Simulation summary

ZnCdCa3As2S2 (R3m) was studied in r2SCAN, with the LDA for the positron, where its lifetime of delocalized positrons in the perfect lattice equals 209 ps.

Within DFT (r2SCAN), the (101) surface plane of kesterite SnBeCu2S4 is found to have a surface energy σ of 0.53 J/m^2.

CsTaN2 (cesium tantalum nitride) (I-42d) was studied in r2SCAN+rVV10, where its net magnetization equals 0.00 μB/atom.

Within r2SCAN+rVV10, Cd6Zn(SH)S6Cl (Pmn21) is found to have a formation enthalpy of -0.79 eV per atom.

Sc3AsS3 (Pm-3m) was studied in hybrid DFT (HSE06), where its calculated min. direct gap equals 0.46 eV and its calculated fundamental gap including spin–orbit effects equals 0.39 eV.

Within DFT (r2SCAN), the (201) surface of Sn2GeO6 (P42/mnm) is found to have a surface energy σ of 1.43 J/m^2.

The (111) surface plane of intermetallic TiTaPt2 (P4/mmm) was studied in DFT (r2SCAN), where its surface energy σ equals 2.18 J/m^2.

Within DFT-PBEsol, ZrSiS (P4/nmm) is found to have a V/N of 16.6 Å³/atom. As measured, ZrSiS (P4/nmm) has a volume of 16.95 Å³/atom (diffraction).

Within DFT (r2SCAN), Cd4PdMg5Si10P20 (I-4) is found to have a bulk modulus of 83 GPa.

ordered Mg0.5Zn0.5O (Pmc2_1) was studied in DFT (r2SCAN), where its r2SCAN electronic dielectric constant equals 3.38.

Cu16ZnGa15Se16S15At (P1) was studied in r2SCANh, where its ρ equals 5.17 g cm⁻³ and its energy relative to the most stable decomposition products equals 20 meV atom⁻¹.

Within DFT (r2SCAN), intermetallic HfMn2 (P6_3/mmc) is found to have a largest atomic magnetic moment of 3.19 μB, a saturation magnetization of 0.00 T and an absolute spin polarisation at the Fermi level of 0.00 %.

InMn7Ag7EuF48 (P1) was studied in r2SCAN+U (remark: the magnetic order is undecided), where its largest atomic magnetic moment equals 5.80 μB, its saturation magnetization equals 0.28 T and its energy advantage of parallel spin alignment over the best alternative arrangement equals -15.2 meV per magnetic atom.

intermetallic CaScMg7Sn (Cmcm) was studied in DFT (r2SCAN), where its formation enthalpy equals -0.19 eV per atom.

Within DFT-PBEsol, intermetallic Hf3MnCu3Be2 (P-62m) is found to have a calculated band gap of 0.00 eV.

Within DFT (r2SCAN), Lu2Si2O7 (P21/c) is found to have a shear modulus of 74 GPa and a modulus of elasticity in tension of 191 GPa. When Lu2Si2O7 (beta (type C), C2/m) is measured, the Young's modulus is 198 GPa (ceramic, 300 K, nanoindentation).

Within DFT (r2SCAN), the (021) surface plane of Eu3GaO (europium gallium oxide) (P2_1/m) is found to have a workfunction of 2.68 eV.

Within DFT (r2SCAN), the (100) surface plane of Nb2Co2AlSb (niobium cobalt aluminum antimonide) (P-4m2) (no spin) (remark: may be polar) is found to have a surface energy σ of 2.23 J/m^2.

Within DFT (r2SCAN), Cs2Nb7O18 (cesium niobium oxide) (P-3m1) (remark: the magnetic order is undecided) is found to have a net magnetization of 0.01 μB/atom.

Within r2SCAN+rVV10, Zr2Si2Te4Se3 (P-1) is found to have a formation enthalpy of -0.79 eV per atom.

In7Ag8Cs16BrCl48 (I4/mmm) was studied in HSEsol, where its ρ equals 4.08 g cm⁻³ and its energy relative to the most stable decomposition products equals 18 meV atom⁻¹.

Zn2GeO4 (R-3) was studied in hybrid DFT (HSE06), where its calculated min. direct gap equals 4.05 eV, its calculated fundamental gap including spin–orbit effects equals 4.04 eV, its ρ equals 4.72 g cm⁻³ and its energy relative to the most stable decomposition products equals -47 meV atom⁻¹. As measured, it has a band gap of 4.6 eV (willemite), a band gap of 4.68 eV and a density of 4.823 g/cm³ (R-3).

Within DFT (r2SCAN), LiZr2N3 (lithium zirconium nitride) (C2/m) is found to have a calculated band gap of 0.92 eV.

Within r2SCAN+rVV10, HgK2GeSe4 (I-42m) is found to have a formation enthalpy of -0.84 eV per atom.